DFT results

α-LiFeO2-type LiInO2, (1 1 0) face, 7.7-Å-thick slab
functional: PBEsol
calculated band gap: 1.46 eV
lab value: LiInO2 (I41/amd): optical gap 4.0 eV (from a Tauc plot, at an unstated temperature, by diffuse reflectance, on a powder)

Ni2AlAs in Pmc21, no. 26, (0 1 0) face, 5.6-Å-thick slab
functional: PBEsol
calculated band gap: 0.00 eV

Tl3TaSe4 in I-43m, no. 217
functional: HSE06@PBE
calculated band gap: 2.68 eV

CoNiAl2 in Pmm2, no. 25, (1 1 0) face, 8.7-Å-thick slab
functional: PBE
calculated band gap: 0.00 eV

KRb3H4 in Pm-3m
functional: B3LYP
calculated band gap: 4.09 eV

Sr3CaZn2W2O12 in P1, no. 1
functional: LDA
calculated band gap: 2.96 eV

W4GaS8 in F-43m, no. 216
functional: revPBE
calculated band gap: 0.00 eV

defect chalcopyrite ZnGa2Te4 in I-4, no. 82
functional: r2SCAN
calculated band gap: 1.47 eV
lab value: band gap 1.35 eV (defect chalcopyrite, 298 K, structure uncertain)